First-principles data

Compound  Symmetry  System  experiment  Theory  Remark  Result
Mo2SnS2Se4  P3m1, No. 156  -  -  DFT-LDA  doubtful: it includes the strain energy of another functional's geometry  ΔE_f -0.5 eV/atom
In2Tl2Al3P7  R3m, No. 160  -  -  DFT (PBEsol)  -  theoretical band gap 0.2 eV
La6Zn4CdSi  Cmmm  -  -  PET-MAD-S 1.6 (machine-learned potential)  -  ΔE_f -0.4 eV/atom
KTaO3  Pm-3m  +1% biaxial strain in the (110) plane  unstrained KTaO3 (perovskite, Pm-3m): electron mass 0.69 m_e  r2SCAN meta-GGA  -  electron effective mass m* 0.42 m_0
ZnHg2S2Se  C2  -  -  AK13  -  harmonic mean of the directional hole effective masses 1.140 m_0
mercury telluride  P63/mmc, No. 194  pressurized to 1 GPa  -  WC  doubtful  average v_F 3.625 10⁵ m/s
Co3PtAl2  Cm, No. 8  -  -  PET-OMat-S (machine-learned potential)  without LO-TO splitting  maximum zone-center phonon frequency (no LO-TO splitting) 360 cm^-1
ZrCd3  Pm-3m, No. 221  -  ZrCd3 (P4/mmm): volume 20.99 Å³/atom (diffraction)  MS0  -  cell volume per atom 21 Å3/atom
Sr6SbP5  P31m  -  -  BLYP  -  ΔE_f -1.2 eV/atom
HfZrMo4O16  Pm  -0.8% biaxial strain in the (001) plane  -  r2SCAN meta-GGA  -  cell volume per atom 18 Å3/atom
Y2FeAu  P4/mmm, No. 123  +1.5% (001) biaxial strain  -  HSE06 hybrid DFT  doubtful  magnetization M 0.5 μB per atom
HgBeP  P63/mmc, No. 194  -  -  MACE-MPA-0 (machine-learned potential)  without LO-TO splitting  maximum zone-center phonon frequency (no LO-TO splitting) 475 cm^-1
Au8Zn2Al  C2/m, No. 12  -  -  optB86b-vdW  -  D(E) averaged from about 0.4 eV below to about 0.4 eV above E_F 0.273 states/eV per atom
Lu2Fe2O3Se2  I4/mmm, No. 139  -  -  SOGGA  -  magnetization M 0.7 μB per atom
InGaAl5As7  R3m  on the lattice of InGaAl5P7  -  DFT (PBEsol)  -  isotropic shear modulus μ (Hill approximation) 36.12 GPa; E_VRH 97.50 GPa; single-crystal elastic constant C11 165.7 GPa; single-crystal elastic constant C12 83.76 GPa; single-crystal elastic constant C13 74.58 GPa
MnZnF4  P-1  -  -  HSE06 hybrid DFT  not the ground state  cell volume per atom 12 Å3/atom
chalcopyrite LiInTe2  I-42d  -  band gap 1.46 eV (chalcopyrite)  DFT (PBEsol)  -  theoretical band gap 1.5 eV
Mn3NiAl4  Pmmm, No. 47  -  -  PET-OMat-S (machine-learned potential)  -  cell volume per atom 13 Å3/atom
C26H10F4S4  P21/c, No. 14  pressurized to 2 GPa  C26H10F4S4 (P21/c) at ambient pressure: volume 11.46 Å³/atom (113 K, diffraction)  rev-vdW-DF2  doubtful: the cell isn't fully relaxed  cell volume per atom 10 Å3/atom
Hf4NbWSe6Te6  P1, No. 1  -  -  vdW-DF  -  D(E) averaged from about 0.4 eV below to about 0.4 eV above E_F 0.399 states/eV per atom
Rb3TaTe4  I-43m, No. 217  +2.4% (001) biaxial strain  -  r²SCAN+rVV10  -  electron effective mass m* 0.82 m_0
KB2AsO6  R-3, No. 148  lattice fixed to that of KB2SbO6  -  SCAN  -  theoretical band gap 3.5 eV
InBP2  P3m1, No. 156  -  -  LDA+SOC  -  theoretical band gap 0.0 eV
ZrS2I2  P-1, No. 2  +0.5% (001) biaxial strain  -  rev-vdW-DF2  -  theoretical band gap 1.1 eV